Computed values

crystal & symmetry & case & theory & remark & result & expt. \\
\hline
NaO12Sr4V3 & Im-3m, cubic & - & PBE+U & - & lattice constant a 7.918 Å & - \\
NiPtSi2 & Pmn2_1, orthorhombic & [010] axis strained by +3%, remaining dimensions unchanged & PBE & - & density of states within about 0.2 eV of the Fermi level 0.283 states/eV per atom; energy relative to the unstrained cell 9.575 meV/atom; uniaxial stress, positive in tension 7.152 GPa & - \\
Fe2O6PbSn & P4/mmm, tetragonal & under an applied pressure of 6 GPa & PBEsol & - & volume 10.6 Å³/atom & - \\
La2ScAlO6 & P4/mmm & - & HSE03 & - & calculated smallest direct gap 4.091 eV & - \\
ScCu2InO4 & P-3m1 & - & PBEsol & - & lowest optical phonon at the zone centre (negative if imaginary) 43.36 cm⁻¹ & - \\
NaCl-type silver chloride & - & under biaxial strain of +1.6% in the (111) plane & PBEsol & - & calculated band gap 0.68 eV & unstrained AgCl (Fm-3m): band gap = 3.25 eV \\
MoSeTe & - & ultrathin sheet, uniaxially strained in-plane by +2.4%, normal to a shortest lattice vector, remaining dimensions unchanged & PBE & - & energy relative to the unstrained cell 5.074 meV/atom; uniaxial stress, positive in tension 2.032 N/m & - \\
CHf3N3Zr & R3m, rhombohedral & [0001] axis strained by +1%, remaining dimensions unchanged & r2SCAN & - & calculated band gap 0.00 eV & - \\
epsilon-ditungsten carbide & - & - & rSCAN & - & density of states within about 0.2 eV of the Fermi level 0.545 states/eV per atom & - \\
lithiophilite (lithium manganese phosphate) & - & uniaxial strain ε = +1.5% along [001] & r2SCAN & not the ground state & largest spin moment on one atom 4.576 μB & unstrained LiMnPO4 (olivine, Pnma): ordered moment = 5.2 μB (for Mn, neutron diffraction) \\
tungsten disulfide & P6_3/mmc, hexagonal & uniaxial strain ε = +1.2% along [11-20] & PBE+D3(BJ) & - & hole mass (harmonic mean over directions) 0.612 m_e; energy relative to the unstrained cell 1.714 meV/atom; uniaxial stress, positive in tension 2.761 GPa & WS2 (single layer, P63/mmc): hole mass = 0.39 m_e (monolayer, film, 300 K, parabolic fit of ARPES bands) \\
ZrO2 & P42/nmc & -0.8% uniaxial strain along [100] & HSE06@PBE & - & calculated band gap 6.09 eV & unstrained ZrO2 (tetragonal, P42/nmc): band gap = 5.8 eV \\
H2NaO2Rb & Pm, monoclinic & under biaxial strain of +1% in the (001) plane & PBE & - & energy relative to the unstrained cell 0.408 meV/atom; mean in-plane stress, positive in tension 0.373 GPa & - \\
AsGaSe2Te & Cm, monoclinic & - & optB88-vdW & - & formation energy -0.24 eV/atom & - \\
GaN6Sc5 & P4/mmm, tetragonal & under biaxial strain of +2% in the (001) plane & PBEsol & - & energy relative to the unstrained cell 10.70 meV/atom; mean in-plane stress, positive in tension 7.615 GPa & - \\
C2GeSi & P-6m2, hexagonal & - & HSE06 & - & calculated band gap 2.30 eV & - \\
TaAl & P4/mmm & +1% uniaxial strain along [001] & revPBE & doubtful & density of states within about 0.2 eV of the Fermi level 0.349 states/eV per atom & - \\
MgPb2S2Se & Immm, orthorhombic & - & PET-MAD-S 1.6 (machine-learned potential) & - & lowest optical phonon at the zone centre (negative if imaginary) 48.79 cm⁻¹ & - \\
niccolite (nickel arsenide) & - & uniaxial strain ε = +2.25% along [11-20] & LDA & - & volume 13.6 Å³/atom & unstrained NiAs (P63/mmc): volume = 14.07 Å³/atom (diffraction) \\
2H-barium manganite & P6_3/mmc, hexagonal & FM & PBE & - & largest spin moment on one atom 2.814 μB & BaMnO3 (P63/mmc): ordered moment = 1.31 μB (for Mn, 1.7 K, neutron powder diffraction) \\
Si3Ti3V2 & P6_3/mcm, hexagonal & under biaxial strain of -3% in the (10-10) plane & PBE & - & density of states within about 0.4 eV of the Fermi level 0.631 states/eV per atom & - \\
Al2LaO6Y & Imm2, orthorhombic & uniaxial strain ε = -4.5% along [001] & PBEsol & - & longest distance from Al to its first shell of neighbours 1.947 Å; mean transverse strain 1.310 % & - \\
CuInLiS3 & Imm2, orthorhombic & - & PBE+D3(BJ) & doubtful: it includes the strain energy of another functional's geometry & formation energy -0.46 eV/atom & - \\
Ge3Ir4Si & Pm, monoclinic & - & r2SCAN & - & density 13.77 g/cm³; mean distance to the nearest neighbour 2.457 Å; lattice constant a 5.579 Å; lattice constant b 3.487 Å; lattice constant c 6.289 Å; β of the conventional cell 90.06 ° & - \\